DFT results

Within r²SCAN+D3(BJ), C14H4Te12 (space group P-1) is found to have a length of lattice vector a of 6.871 angstrom, a unit-cell parameter b of 6.900 angstrom, a c-axis lattice parameter of 14.07 angstrom, a theoretical density of 4.517 g/cm³, a mean distance to the closest neighbouring atom of 1.576 angstrom and a shortest H–neighbor distance in the first coordination shell of 1.087 angstrom. Au₇AgCuSn₃ (space group Imm2) (-2.4% uniaxial strain along [010]) was studied in r2SCAN, where its length of lattice vector a equals 4.234 angstrom, its unit-cell parameter b equals 4.134 angstrom, its c-axis lattice parameter equals 25.25 angstrom, its theoretical density equals 14.32 g/cm³, its mean distance to the closest neighbouring atom equals 2.915 angstrom and its shortest Cu–neighbor distance in the first coordination shell equals 2.875 angstrom. MgCd2SSe2 (space group P3m1) was studied in r2SCAN, where its length of lattice vector a equals 3.915 angstrom, its c-axis lattice parameter equals 9.612 angstrom, its theoretical density equals 5.716 g/cm³ and its mean distance to the closest neighbouring atom equals 2.744 angstrom. Within r2SCAN, MgInSnSb (space group P4mm) (-1.5% uniaxial strain along [001]) is found to have a length of lattice vector a of 3.379 angstrom, a c-axis lattice parameter of 8.975 angstrom, a theoretical density of 6.152 g/cm³, a mean distance to the closest neighbouring atom of 3.183 angstrom, a shortest Mg–neighbor distance in the first coordination shell of 3.098 angstrom and a largest Mg–ligand distance in the first coordination shell of 3.379 angstrom. Within r2SCAN, CaAuBi (space group P6₃mc) is found to have a length of lattice vector a of 4.809 angstrom, a c-axis lattice parameter of 7.868 angstrom, a theoretical density of 9.401 g/cm³, a mean distance to the closest neighbouring atom of 2.961 angstrom, a shortest Au–neighbor distance in the first coordination shell of 2.894 angstrom and a largest Au–ligand distance in the first coordination shell of 3.117 angstrom. Within r2SCAN, InAl4NP4 (space group R3m) is found to have a length of lattice vector a of 3.784 angstrom, a c-axis lattice parameter of 46.69 angstrom, a theoretical density of 3.104 g/cm³ and a mean distance to the closest neighbouring atom of 2.248 angstrom. Within r²SCAN+rVV10, MoReTe₄ (space group P6̄m2) (at 4 GPa) is found to have a length of lattice vector a of 3.539 angstrom, a c-axis lattice parameter of 13.23 angstrom, a theoretical density of 9.173 g/cm³, a mean distance to the closest neighbouring atom of 2.688 angstrom, a shortest Re–neighbor distance in the first coordination shell of 2.664 angstrom and a largest Re–ligand distance in the first coordination shell of 2.664 angstrom. Within r2SCAN, MgCo₂BiO₆ (space group R3) (at 16 GPa) is found to have a length of lattice vector a of 5.098 angstrom, a c-axis lattice parameter of 12.46 angstrom, a theoretical density of 7.946 g/cm³, a mean distance to the closest neighbouring atom of 1.908 angstrom, a shortest Bi–neighbor distance in the first coordination shell of 2.157 angstrom and a largest Bi–ligand distance in the first coordination shell of 2.333 angstrom. Within PBEsol, Ni₂Co₇ (space group Immm) (+2% biaxial strain in the (100) plane) is found to have a length of lattice vector a of 2.417 angstrom, a unit-cell parameter b of 3.541 angstrom, a c-axis lattice parameter of 22.50 angstrom, a theoretical density of 9.137 g/cm³, a mean distance to the closest neighbouring atom of 2.417 angstrom and a shortest Co–neighbor distance in the first coordination shell of 2.417 angstrom. stannite Cu₂ZnGeSe₄ (+1.5% biaxial strain in the (110) plane) was studied in r2SCAN, where its length of lattice vector a equals 5.590 angstrom, its c-axis lattice parameter equals 11.36 angstrom, its theoretical density equals 5.438 g/cm³, its mean distance to the closest neighbouring atom equals 2.419 angstrom, its shortest Se–neighbor distance in the first coordination shell equals 2.408 angstrom and its largest Se–ligand distance in the first coordination shell equals 2.503 angstrom. As measured, unstrained Cu2ZnGeSe4 (stannite, I-42m) has a = 5.62, c = 11.06 Å and a density of 5.48 g/cm³ (pycnometry). Within HSE06+D3, C₁₈H₄F₄N₄S₄ (space group P1̄) (at 3 GPa) is found to have a length of lattice vector a of 4.124 angstrom, a unit-cell parameter b of 6.252 angstrom, a c-axis lattice parameter of 14.67 angstrom, a theoretical density of 2.186 g/cm³, a mean distance to the closest neighbouring atom of 1.315 angstrom and a shortest H–neighbor distance in the first coordination shell of 1.076 angstrom. As measured, C18H4F4N4S4 (P-1) has a = 3.855, b = 6.64, c = 16.61 Å (single crystal, single-crystal X-ray diffraction, on the paper's own axes). Cd7ZnSeTe7 (space group R3m) was studied in r2SCAN, where its length of lattice vector a equals 4.559 angstrom, its c-axis lattice parameter equals 89.56 angstrom, its theoretical density equals 5.638 g/cm³, its mean distance to the closest neighbouring atom equals 2.768 angstrom, its shortest Zn–neighbor distance in the first coordination shell equals 2.651 angstrom and its largest Zn–ligand distance in the first coordination shell equals 2.741 angstrom. Within PBEsol, Sn₃Te₄ (space group C2/m) is found to have a length of lattice vector a of 7.421 angstrom, a unit-cell parameter b of 4.261 angstrom, a c-axis lattice parameter of 13.80 angstrom, a theoretical density of 6.679 g/cm³, a mean distance to the closest neighbouring atom of 3.005 angstrom and a lattice angle β of the conventional cell of 99.02 degrees. Within r²SCAN+D3(BJ), TiSnSSe₃ (space group Cm) (-1% biaxial strain in the (100) plane) is found to have a length of lattice vector a of 13.83 angstrom, a unit-cell parameter b of 3.590 angstrom, a c-axis lattice parameter of 6.421 angstrom, a theoretical density of 5.102 g/cm³, a mean distance to the closest neighbouring atom of 2.545 angstrom and a shortest Ti–neighbor distance in the first coordination shell of 2.407 angstrom. Within HSE06, BaSr₂AlO₄F (space group I4/mcm) (-0.8% biaxial strain in the (110) plane) is found to have a length of lattice vector a of 6.894 angstrom, a c-axis lattice parameter of 11.11 angstrom, a theoretical density of 5.317 g/cm³, a mean distance to the closest neighbouring atom of 2.130 angstrom, a shortest F–neighbor distance in the first coordination shell of 2.549 angstrom and a largest F–ligand distance in the first coordination shell of 3.131 angstrom. Within PBEsol, FeGaO₃ (space group P6₃/mmc) (spins parallel) is found to have a length of lattice vector a of 3.190 angstrom, a c-axis lattice parameter of 11.87 angstrom, a theoretical density of 5.509 g/cm³ and a mean distance to the closest neighbouring atom of 1.950 angstrom. Experimentally, FeGaO3 (Pna21) has a density of 5330 kg/m³. Within r2SCAN, MnPb₄ (space group Fmmm) (-1% biaxial strain in the (001) plane) (remark: not the ground state) is found to have a length of lattice vector a of 6.643 angstrom, a unit-cell parameter b of 6.660 angstrom, a c-axis lattice parameter of 13.21 angstrom, a theoretical density of 10.04 g/cm³, a mean distance to the closest neighbouring atom of 2.920 angstrom and a shortest Pb–neighbor distance in the first coordination shell of 2.920 angstrom. C₁₆H₂₄B₂P₂ (space group P1̄) (at 2 GPa) was studied in r²SCAN+D3(BJ), where its length of lattice vector a equals 6.417 angstrom, its unit-cell parameter b equals 7.308 angstrom, its c-axis lattice parameter equals 8.493 angstrom, its theoretical density equals 1.371 g/cm³, its mean distance to the closest neighbouring atom equals 1.153 angstrom and its shortest P–neighbor distance in the first coordination shell equals 1.793 angstrom. Experimentally, C16H24B2P2 (P-1) has a = 6.761, b = 7.616, c = 9.075 Å (single crystal, 99 K, single-crystal X-ray diffraction, on the paper's own axes). Ni3Te4 (space group R-3m) (at 5 GPa) was studied in r2SCAN, where its length of lattice vector a equals 3.709 angstrom, its c-axis lattice parameter equals 33.97 angstrom, its theoretical density equals 8.449 g/cm³, its mean distance to the closest neighbouring atom equals 2.557 angstrom, its shortest Te–neighbor distance in the first coordination shell equals 2.510 angstrom and its largest Te–ligand distance in the first coordination shell equals 2.646 angstrom. TiCo8 (space group I4/mmm) (-0.8% uniaxial strain along [001]) was studied in PBEsol, where its length of lattice vector a equals 7.459 angstrom, its c-axis lattice parameter equals 3.468 angstrom, its theoretical density equals 8.940 g/cm³, its mean distance to the closest neighbouring atom equals 2.398 angstrom, its shortest Ti–neighbor distance in the first coordination shell equals 2.520 angstrom and its largest Ti–ligand distance in the first coordination shell equals 2.532 angstrom. NaNbS2 (space group P-6m2) (-2% biaxial strain in the (0001) plane) was studied in HSE06, where its length of lattice vector a equals 3.317 angstrom, its c-axis lattice parameter equals 7.221 angstrom, its theoretical density equals 4.344 g/cm³, its mean distance to the closest neighbouring atom equals 2.556 angstrom, its shortest S–neighbor distance in the first coordination shell equals 2.474 angstrom and its largest S–ligand distance in the first coordination shell equals 2.474 angstrom. Within HSE06, Cd₂TaN₃ (space group C2/m) (+2.4% uniaxial strain along [100]) is found to have a length of lattice vector a of 5.757 angstrom, a unit-cell parameter b of 9.665 angstrom, a c-axis lattice parameter of 5.837 angstrom, a theoretical density of 9.812 g/cm³, a mean distance to the closest neighbouring atom of 2.172 angstrom and a shortest N–neighbor distance in the first coordination shell of 2.071 angstrom. HfTaSnTe₆ (space group P3m1) was studied in r²SCAN+D3(BJ), where its length of lattice vector a equals 3.931 angstrom, its c-axis lattice parameter equals 20.31 angstrom, its theoretical density equals 7.598 g/cm³, its mean distance to the closest neighbouring atom equals 2.870 angstrom, its shortest Te–neighbor distance in the first coordination shell equals 2.834 angstrom and its largest Te–ligand distance in the first coordination shell equals 2.907 angstrom. Within r2SCAN, hexagonal Mn₃Sn (space group P6₃/mmc) is found to have a length of lattice vector a of 5.757 angstrom, a c-axis lattice parameter of 4.599 angstrom, a theoretical density of 7.134 g/cm³ and a mean distance to the closest neighbouring atom of 2.827 angstrom. In experiments on Mn3Sn (P63/mmc), a = 5.665, c = 4.533 Å (Ni3Sn (D0_19) type, Mn-saturated at 490-640 C, X-ray diffraction). MgTeMoO6 (space group P21212) was studied in r²SCAN+rVV10, where its length of lattice vector a equals 5.017 angstrom, its unit-cell parameter b equals 5.248 angstrom, its c-axis lattice parameter equals 8.794 angstrom, its theoretical density equals 4.932 g/cm³, its mean distance to the closest neighbouring atom equals 1.844 angstrom and its shortest Mo–neighbor distance in the first coordination shell equals 1.714 angstrom. Measurements on MgTeMoO6 (P21212) find a = 5.038, b = 5.269, c = 8.899 Å (296 K, diffraction, on the paper's own axes). In₂ZnN (space group Cmcm) (+3% uniaxial strain along [100]) was studied in r2SCAN, where its length of lattice vector a equals 3.453 angstrom, its unit-cell parameter b equals 16.64 angstrom, its c-axis lattice parameter equals 4.791 angstrom, its theoretical density equals 7.458 g/cm³, its mean distance to the closest neighbouring atom equals 2.449 angstrom and its shortest In–neighbor distance in the first coordination shell equals 2.309 angstrom. Ge₇Si (space group P4̄m2) was studied in r2SCAN, where its length of lattice vector a equals 3.994 angstrom, its c-axis lattice parameter equals 11.25 angstrom, its theoretical density equals 4.963 g/cm³ and its mean distance to the closest neighbouring atom equals 2.437 angstrom. RbGeBi (space group P6₃mc) was studied in r2SCAN, where its length of lattice vector a equals 4.314 angstrom, its c-axis lattice parameter equals 13.53 angstrom, its theoretical density equals 5.591 g/cm³, its mean distance to the closest neighbouring atom equals 3.081 angstrom, its shortest Rb–neighbor distance in the first coordination shell equals 3.573 angstrom and its largest Rb–ligand distance in the first coordination shell equals 4.314 angstrom. C₆H₁₂N₂O₈ (space group P1̄) was studied in HSE06+D3, where its length of lattice vector a equals 6.092 angstrom, its unit-cell parameter b equals 6.096 angstrom, its c-axis lattice parameter equals 7.369 angstrom, its theoretical density equals 1.624 g/cm³ and its mean distance to the closest neighbouring atom equals 1.095 angstrom. In experiments on it, a = 6.149, b = 6.198, c = 7.364 Å (single crystal, 120 K, single-crystal X-ray diffraction, on the paper's own axes). Within HSE06, wolframite-type InTaO₄ (-0.5% biaxial strain in the (001) plane) is found to have a length of lattice vector a of 4.816 angstrom, a unit-cell parameter b of 5.775 angstrom, a c-axis lattice parameter of 5.191 angstrom, a theoretical density of 8.280 g/cm³, a mean distance to the closest neighbouring atom of 1.960 angstrom and a shortest O–neighbor distance in the first coordination shell of 1.888 angstrom. As measured, InTaO4 (wolframite, P2/c) has a = 4.826, b = 5.775, c = 5.155 Å (powder XRD, on the paper's own axes). Ag₅BiO₅ (space group C2/m) (+0.8% biaxial strain in the (001) plane) was studied in r2SCAN, where its length of lattice vector a equals 11.53 angstrom, its unit-cell parameter b equals 4.439 angstrom, its c-axis lattice parameter equals 7.092 angstrom, its theoretical density equals 8.523 g/cm³, its mean distance to the closest neighbouring atom equals 2.198 angstrom and its shortest O–neighbor distance in the first coordination shell equals 2.110 angstrom. MnTiF₆ (space group P1̄) (-2% biaxial strain in the (010) plane) was studied in PBEsol, where its length of lattice vector a equals 5.317 angstrom, its unit-cell parameter b equals 5.305 angstrom, its c-axis lattice parameter equals 5.420 angstrom, its theoretical density equals 3.254 g/cm³, its mean distance to the closest neighbouring atom equals 1.898 angstrom and its shortest Ti–neighbor distance in the first coordination shell equals 1.875 angstrom. Experimentally, unstrained MnTiF6 (VF3 type, R-3c) has a density of 3.09 g/cm³ (powder, X-ray density).